Ga3AlAs4 (Pmm2)
functional: DFT-r2SCAN
remark: without LO-TO splitting
highest zone-center phonon frequency: 369 cm⁻¹

BaWO3 (Pm-3m)
functional: DFT-r2SCAN
remark: without LO-TO splitting
highest zone-center phonon frequency: 566 cm⁻¹

Sn2PbSi5 (P-42m), on the lattice of Sn2GeSi5
functional: SevenNet-0 (machine-learned potential)
remark: without LO-TO splitting
highest zone-center phonon frequency: 457 cm⁻¹

Zr5Co (P4/mmm), +3% shear strain between [100] and [001]
functional: DFT-PBEsol
remark: without LO-TO splitting
highest zone-center phonon frequency: 208 cm⁻¹

rhombohedral silver fulminate (AgNCO)
functional: DFT-PBEsol
remark: without LO-TO splitting
highest zone-center phonon frequency: 2147 cm⁻¹

VCrO2 (R-3m)
functional: SevenNet-l3i5 (machine-learned potential)
remark: not the ground state; doubtful: it relaxed to a cell whose proportions differ from the given one's by over 8%; without LO-TO splitting
highest zone-center phonon frequency: 607 cm⁻¹

RbNa2TeF (P4/mmm)
functional: SevenNet-0 (machine-learned potential)
remark: without LO-TO splitting
highest zone-center phonon frequency: 235 cm⁻¹

TaMoSi2As2 (P4mm)
functional: DFT-PBEsol
remark: without LO-TO splitting
highest zone-center phonon frequency: 437 cm⁻¹

wurtzite ZnO (P63mc), +1% uniaxial strain along [1-100]
functional: rigid-ion Morse (force field)
remark: without LO-TO splitting
highest zone-center phonon frequency: 656 cm⁻¹
experimental value: ZnO (P63mc): highest zone-centre phonon 552 cm⁻¹ (the silent B1 mode, at 10 K, by inelastic neutron scattering, on a single crystal)

CdInPSe (R3m)
functional: GAM
remark: without LO-TO splitting
highest zone-center phonon frequency: 272 cm⁻¹

Ti2PtCuAl4 (Amm2)
functional: DFT-PBEsol
remark: without LO-TO splitting
highest zone-center phonon frequency: 416 cm⁻¹

Zn2N (Pnnm), on the lattice of Co2N
functional: DFT-HSE06
remark: without LO-TO splitting
highest zone-center phonon frequency: 746 cm⁻¹